Calculated properties

With GW (G0W0 from PBEsol), we obtain for AlBN2 (P-4m2, No. 115) (-2.4% biaxial strain in the (001) plane) a theoretical lowest direct bandgap of 4.762 eV.
With HSEsol, we obtain for a two-dimensional crystal of SnMgO2 (+3% uniaxial strain along a shortest lattice vector) a theoretical lowest direct bandgap of 3.870 eV.
With hybrid DFT (HSE06), we obtain for a sheet of VReS4 (-2% biaxial strain in its plane) a theoretical lowest direct bandgap of 2.085 eV.
Calculations on OsS2 (Pnnm, No. 58) with DFT (PBE) (remark: doubtful: the gap is so narrow that the bands may be crossed or inverted) yield a theoretical lowest direct bandgap of 0.716 eV.
Calculations on InGaPAs (I212121, No. 24) with HSEsol yield a theoretical lowest direct bandgap of 0.990 eV.
Calculations on Ba2ZrTiO6 (Pmm2) (+0.75% shear strain between [001] and [100]) with DFT (PBE) (remark: doubtful: the cells may differ in a second way, such as a distortion that only some of them made, so their differences needn't come from the stated change) yield a theoretical lowest direct bandgap of 3.078 eV.
Calculations on La2NCl3 (Ibam, No. 72) (-0.5% biaxial strain in the (001) plane) with HSE06@PBE yield a theoretical lowest direct bandgap of 4.645 eV.
With DFT (LDA), we obtain for TiSi2C3 (P63mc, No. 186) a theoretical lowest direct bandgap of 1.057 eV.
Calculations on NaCl-type KBr with GW (G0W0 from PBE) yield a theoretical lowest direct bandgap of 6.910 eV. When it is measured, the band gap is 7.4 eV.
Calculations on a two-dimensional crystal of GeSb2STe3 with hybrid DFT (HSE06) yield a theoretical lowest direct bandgap of 0.726 eV.
With DFT (LDA), we obtain for BaMgTe4 (P21/c, No. 14) a theoretical lowest direct bandgap of 1.052 eV.
With GW (G0W0 from PBEsol), we obtain for cuprite (Cu2O) (+2.4% biaxial strain in the (001) plane) a theoretical lowest direct bandgap of 0.908 eV. In the lab, unstrained Cu2O (cuprite, Pn-3m) shows a band gap of 2.1 eV.
With hybrid DFT (HSE06), we obtain for Li2SnTeO6 (R3) a theoretical lowest direct bandgap of 3.732 eV. In experiments on Li2SnTeO6 (Pnn2), the band gap is 4.0 eV.
Calculations on SiGe (I212121, No. 24) with HSE06@PBE yield a theoretical lowest direct bandgap of 1.205 eV.
Calculations on Mg2STe (P3m1) with GW (G0W0 from PBE) yield a theoretical lowest direct bandgap of 2.692 eV.
Calculations on a two-dimensional crystal of Sc2P2SeS3Te2 with RPBE yield a theoretical lowest direct bandgap of 1.209 eV.